Calculated properties

Mo6Al7 [R-3m] by EAM (force field) (remark: doubtful: it relaxed to a cell whose proportions differ from the given one's by over 8%) → bulk modulus 166 GPa
Ga1 In1 O6 Sn2 [No. 146] by SevenNet-0 (machine-learned potential) → bulk modulus 140 GPa
α-Zr [No. 194] by MEAM (force field) → bulk modulus 97 GPa [experimental value: bulk modulus = 89.8 GPa]
As1 Nb1 [No. 109], keeping the NbP lattice by PET-OMat-S (machine-learned potential) → bulk modulus 252 GPa [experimental value: As1 Nb1 (tetragonal, I41md): bulk modulus = 179.6 GPa (powder, 300 K, high-pressure XRD)]
Ca1 Cd2 [No. 194] by revPBE → bulk modulus 41 GPa
O3 Pb1 Ta1 [No. 221], under 20 GPa by CHGNet 0.3.0 (machine-learned potential) → bulk modulus 224 GPa
Mg4 S2 Se1 Te1 [No. 160] by PET-OMAD-S (machine-learned potential) → bulk modulus 47 GPa
Al1 As2 Ga2 Sb1 [No. 156] by PET-MAD-S 1.6 (machine-learned potential) → bulk modulus 60 GPa
As1 In4 P3 [No. 156] by GFN1-xTB (tight binding) → bulk modulus 64 GPa
fluorite CdF₂ [No. 225] by MACE-MPA-0 (machine-learned potential) → bulk modulus 87 GPa [experimental value: bulk modulus = 105.4 GPa (fluorite, 295 K, adiabatic, ultrasonic pulse)]
Al3 N1 P2 [No. 156] by DFT (r2SCAN) → bulk modulus 108 GPa
B2 Ga1 N2 P1 [No. 156] by PET-OMAD-S (machine-learned potential) → bulk modulus 203 GPa
Cu1 Ir1 [No. 123] by SevenNet-l3i5 (machine-learned potential) → bulk modulus 218 GPa
Sc2 Se1 Te2 [No. 166] by DFT (LDA) → bulk modulus 41 GPa
Ga3 In1 Sb4 [No. 160] by PET-OMat-S (machine-learned potential) → bulk modulus 40 GPa
bcc Nb by optB88-vdW → bulk modulus 172 GPa [experimental value: bulk modulus = 170.2 GPa (bcc)]